DFT results

formula	space group	system	observed	theory	remark	result
2H-silver nickelate	No. 194	magnesium on the silver site (Mg(Ag)), 1 in 8	-	HSE06 hybrid DFT	-	average DOS within approximately ±0.4 eV of the Fermi level 0.184 states/eV per atom; spin polarization ratio near the Fermi energy 99.15 %; total magnetization of the cell 9 Bohr magnetons; maximum local spin moment 1.566 Bohr magnetons
NbRu3Ge2	P4/mmm	-	-	mBEEF	-	calculated bandgap 0.00 eV
ScNbPd6	No. 123	-	-	DFT (PBEsol)	-	volume per atom 15.1 Å3/atom
RhNiZn2	No. 225	(110) facet, 4.1 Å film	-	BLYP	-	WF 3.79 eV
Ca2VO4	No. 55	(010) facet, 13.7 Å film	-	r²SCAN+D3(BJ)-ATM	-	E_vac − E_VBM 2.86 eV
AuCuSi	No. 216	-	-	r²SCAN+D3(BJ)	doubtful	average DOS within approximately ±0.4 eV of the Fermi level 0.371 states/eV per atom
BaS3	Aea2	Se substituting for S (5-fold site), 1 in 24	BaS3 (P-421m): band gap = 2.51 eV (nanostructure, diffuse reflectance)	HSE06 hybrid DFT	-	calculated largest spacing between adjacent energy levels near the Fermi level 2.127 eV; calculated energy of the lowest unoccupied state relative to the highest occupied state 2.127 eV
Pt3AuSb8	No. 148	silicon on the antimony site (Si(Sb)) (next to 1 Au, 2 Pt and 1 Sb), 1 in 16	-	WC	doubtful: it includes the strain energy of another functional's geometry	substitution energy 0.17 eV
gallium arsenide	No. 136	(100) facet, 10.4 Å film	bulk GaAs (phase not stated): band gap = 1.43 eV (E0 gap)	DFT (PBEsol)	-	calculated bandgap 0.87 eV
YGa3Al2	No. 164	(10-10) facet, 11.7 Å film	-	r2SCAN meta-GGA	-	average DOS within approximately ±0.2 eV of the Fermi level 0.365 states/eV per atom
InAlN2	No. 33	(010) facet, 6.6 Å film	-	DFT (PBEsol)	-	E_vac − E_VBM 5.61 eV
Nb2Ru	-	(001) film, about 10 Å thick, with Ta for the outermost Nb	-	MS0	-	average DOS within approximately ±0.2 eV of the Fermi level 1.358 states/eV per atom